Computed values

Compound  Symmetry  System  Method  Remark  Result  measured
body-centered cubic Mo  -  neutral interstitial O atom (O_{i}), cell size N_atoms = 54  optB88-vdW  -  density of states within about 0.4 eV of the Fermi level 0.659 states/eV per atom  -
Li4GeSiS6  Cm  Zn substituting for Li (site 2 of 2), 1 in 12  SevenNet-0 (machine-learned potential)  -  substitution energy 0.84 eV  -
Ge2BiSb3Te8  P1, #1  In-on-Ge substitution (InGe) (site 2 of 2), site fraction 1/4  PBEsol  -  lattice constant a 4.315 Å; lattice constant b 7.349 Å; lattice constant c 13.28 Å; mean distance from the doped site to its 6 nearest neighbours 3.007 Å; change in volume per atom 0.893 %  -
Sc4AlGaN6  C2/m, #12  (010) face, t_film = 9.2 Å  vdW-DF-cx  -  computed band gap 1.15 eV  -
Li  Fm-3m  (110) surface, 9.2 Å film  PBEsol  -  work function 3.08 eV  Li (Im-3m): work function = 2.9 eV
TaNbN  P1  -  PBEsol  -  formation energy -1.09 eV/atom  -
Ni2Cu3  -  (001) thin film, thickness ≈ 13 Å, indexed as {110} in the underlying cubic cell  PBE  -  lattice constant a 2.526 Å; lattice constant b 3.583 Å; mean distance to the nearest neighbour 2.464 Å; height between the outermost atoms 11.21 Å  -
B20 MnSi  P213, #198  (001) face, t_film = 4.4 Å  PW91  -  work function 4.39 eV  -
CuCr2Se4  I41/amd, #141  Co-on-Cr substitution (CoCr), site fraction 1/8  r2SCAN  doubtful: it includes the strain energy of another functional's geometry  substitution energy 1.47 eV  -
ordered Ta0.5Nb0.5N  Pmm2, #25  -  PBE  -  density of states within about 0.4 eV of the Fermi level 0.091 states/eV per atom  -
Ti12Si12C23As  P3m1, #156  -  PBEsol  -  lattice constant a 6.385 Å; lattice constant c 16.12 Å  -
ordered In0.5Ga0.5As  P-4m2, #115  neutral In-site vacancy (VIn) (site 2 of 2), pure-element reservoirs, 24-atom supercell  MACE-MPA-0+D3(BJ) (machine-learned potential)  -  formation energy 2.44 eV  -
InAlO3  R3c  Ge substituting for Al, 1 in 8  PBEsol+D3(BJ)  doubtful: it includes the strain energy of another functional's geometry  substitution energy 5.08 eV  -
Al4PAs3  Pmm2  Sn substituting for As (site 2 of 2), 1 in 12  r2SCAN  -  lattice constant a 3.995 Å; lattice constant b 8.019 Å; lattice constant c 5.653 Å; mean distance from the doped site to its 4 nearest neighbours 2.605 Å; change in volume per atom 1.808 %  -
ordered In0.75Ga0.25P  P-43m, #215  Te-on-P substitution (TeP), dopant: Te, 6.25%  PBEsol  -  computed widest gap near the Fermi level 0.632 eV; computed gap between filled and empty levels 0.000 eV  In0.75Ga0.25P (P63mc): band gap = 1.6 eV (nanostructure, 10 K, photoluminescence assigned to band-to-band emission)
β-Ge3N4  P63/m, #176  Bi-on-Ge substitution (BiGe), site fraction 1/12  PBE0  doubtful: a missing or small moment may come from starting with too little spin, or none  computed widest gap near the Fermi level 1.619 eV; net spin moment of the cell 0.000 μB; largest spin moment on one atom 0.000 μB  -